DFT (LDA) run on NiIrGe₂Si₂ in R-3m (remark: doubtful: it includes the strain energy of another functional's geometry) finished: heat of formation = -0.3 eV per atom
DFT-PBEsol run on Sn₄NO in I4₁md finished: heat of formation = 0.0 eV per atom
MACE-MPA-0 (machine-learned potential) run on intermetallic PdSn₄ in Ccce finished: heat of formation = -0.2 eV per atom [lab value: formation enthalpy -135 kJ/mol]
PET-OMAD-S (machine-learned potential) run on intermetallic CdZrCu₄ in F-43m finished: heat of formation = -0.2 eV per atom
SCAN+rVV10 run on Fe₂Sr₃O₄Cl₂ in I4/mmm (remark: doubtful: it includes the strain energy of another functional's geometry) finished: heat of formation = -2.5 eV per atom
PET-OMAD-S (machine-learned potential) run on TaAl6 in C2/m finished: heat of formation = -0.1 eV per atom
DFT (LDA) run on calcium zirconium lead oxide (CaZrPb₂O₆) in F-43m (remark: doubtful: it includes the strain energy of another functional's geometry) finished: heat of formation = -2.2 eV per atom
rVV10 run on hafnium tin zinc nitride (HfSnZnN) in Cmcm finished: heat of formation = -0.3 eV per atom
rev-vdW-DF2 run on Bi2S2Se in R-3m finished: heat of formation = -0.4 eV per atom
SCAN run on lead mercury telluride (Pb₃HgTe₄) in P1 (remark: doubtful: it includes the strain energy of another functional's geometry) finished: heat of formation = -0.3 eV per atom
DFT-PBEsol run on BiAlO3 in R-3c finished: heat of formation = -2.2 eV per atom
DFT-r2SCAN run on Pt2Si3 in P-3m1 finished: heat of formation = -0.3 eV per atom